Formula & Space group & Case & Functional & Remark & V/N [Å³ per atom] & expt. \\
\hline
hexagonal PdNiP & #189 & - & rVV10 & - & 13.1 & - \\
orthorhombic Ti$_{3}$GaC & #63 & - & DFT (PBEsol) & - & 13.7 & - \\
cuprite dicopper oxide & - & - & vdW-DF-cx & - & 12.9 & volume = 12.96 Å³/atom (diffraction) \\
ZrTe & P-6m2 & - & TM & - & 23.5 & volume = 23.68 Å³/atom (diffraction) \\
orthorhombic Ba$_{3}$CaSn$_{2}$Bi$_{2}$ & #69 & - & PET-OMat-S (machine-learned potential) & - & 36.6 & - \\
AsFCl2 & Cm & at 3 GPa & HSE06+D3(BJ) & - & 21.4 & - \\
MgAlB4 & Immm & - & r2SCAN meta-GGA & - & 8.9 & - \\
tetragonal MgBi$_{2}$O$_{6}$ & #136 & - & optB88-vdW & - & 13.5 & - \\
orthorhombic Sn$_{2}$GeSi & #25 & +1.5% biaxial strain in the (001) plane & HSE06 hybrid DFT & - & 28.3 & - \\
monoclinic NiPdAg$_{2}$O$_{4}$ & #10 & +2% biaxial strain in the (001) plane & DFT (PBEsol) & - & 12.6 & - \\
tetragonal CaSn$_{2}$Sb & #123 & -4.5% biaxial strain in the (001) plane & DFT-LDA & - & 24.7 & - \\
zincblende zinc(II) oxide & - & +1.2% uniaxial strain along [001] & PET-OMAD-S (machine-learned potential) & - & 11.8 & unstrained ZnO (P63mc): volume = 11.90 Å³/atom (293 K, diffraction) \\
Cu4Mg2SiGeS8 & Pm & - & HISS & - & 19.1 & - \\
Na2CaGeCl6 & R3 & -0.75% biaxial strain in the (0001) plane & r2SCAN meta-GGA & - & 25.5 & - \\
LaYV2O8 & I-4 & - & r²SCAN0 & - & 12.4 & - \\
Pb5Se4Te & R-3m & +2% biaxial strain in the (0001) plane & r2SCAN meta-GGA & - & 31.1 & - \\
hexagonal ScMoSnN & #187 & - & rSCAN & - & 15.5 & - \\
NbOClBr2 & C2 & - & optB88-vdW & - & 24.1 & - \\
rhombohedral Sn$_{5}$Se$_{4}$Te & #166 & - & r2SCAN meta-GGA & - & 28.2 & - \\
monoclinic Hf$_{6}$Al$_{3}$C$_{2}$N & #12 & - & r²SCAN+SOC & - & 16.2 & - \\
monoclinic CsK$_{2}$TlF$_{4}$ & #8 & - & DFT-LDA & - & 20.5 & - \\
Nb2Pd3 & Immm & +1.5% uniaxial strain along [010] & DFT (PBEsol) & - & 15.6 & - \\
trigonal Ba$_{2}$PbS$_{3}$ & #164 & - & WC & - & 29.8 & - \\
trigonal AuGeAs & #156 & - & WC & - & 19.2 & - \\
hexagonal ScCu$_{5}$ & #191 & - & r²SCAN+rVV10 & - & 13.6 & - \\
cubic Sr$_{2}$TiPbO$_{6}$ & #225 & - & MACE-MPA-0 (machine-learned potential) & - & 13.9 & - \\
SiP & R3m & - & rVV10 & doubtful: it relaxed to a cell whose proportions differ from the given one's by over 8% & 21.0 & SiP (Cmc21): volume = 20.64 Å³/atom (293 K, diffraction) \\
tetragonal RhPt$_{4}$Au$_{4}$ & #139 & - & PET-OMat-S (machine-learned potential) & - & 16.4 & - \\
Be4Te3Se & Amm2 & - & HISS & - & 21.9 & - \\
B3 beryllium telluride & - & +1.5% uniaxial strain along [001] & r2SCAN meta-GGA & - & 22.9 & - \\
cubic Li$_{3}$VTe$_{4}$ & #215 & - & LAK & - & 35.9 & - \\
tetragonal Pb$_{4}$S$_{2}$SeTe & #119 & - & AM05 & - & 28.6 & - \\